crystal, symmetry, system, theory, remark, result, experimental value
Ag2WS4, "I-42m, no. 121", -, r2SCAN+rVV10, -, formation energy -0.3 eV/atom, -
Cd2ZnS3, Cmc21, -, r2SCAN+rVV10, -, formation energy -0.8 eV/atom, -
ThWGe2, Pnma, (011) surface, r2SCAN+rVV10, -, surface energy 1.6 J/m2, -
TaW4Mo4, "I4/mmm, no. 139", -, r2SCAN, -, density 15.01 g/cm³; energy above competing phases 3 meV/atom; cohesive energy 7.00 eV/atom; states at Fermi level 0.40 per eV per atom, -
Sr3Ga2O6, "R-3c, no. 167", site: Sr2, "r2SCAN+U ΔSCF, scaled to measurement", -, estimated energy of Ce³⁺'s lowest 4f-5d absorption 3.35 eV, -
HfTa3C2, P-3m1, -, LDA, -, volume 14 Å³/atom, -
K2ZnSe2, "Ibam, no. 72", -, r2SCAN, -, density 3.41 g/cm³; energy above competing phases -48 meV/atom; cohesive energy 2.88 eV/atom, -
In8RuSi7O28, "Cm, no. 8", -, B3LYP, -, volume 12 Å³/atom, -
Pd3Te4, C2/m, (100) surface, RPBE, -, adsorption energy of H by RPBE 0.48 eV; adsorption energy of OOH by RPBE 4.222 eV; adsorption energy of H less that of OOH by RPBE -3.74 eV, -
KPdSn3(112), "I4mm, no. 107", -, RPBE, "on the Pd side of (112), C next to Pd, O to K and Sn", energy of CO2's fragments side by side in RPBE 0.21 eV, -
NdRh2Ge2, "I4/mmm, no. 139", -, r2SCAN, -, volume 18 Å³/atom, volume 17.87 Å³/atom (diffraction)
Zr4CN, Imma, -, r2SCAN, -, volume 17 Å³/atom, -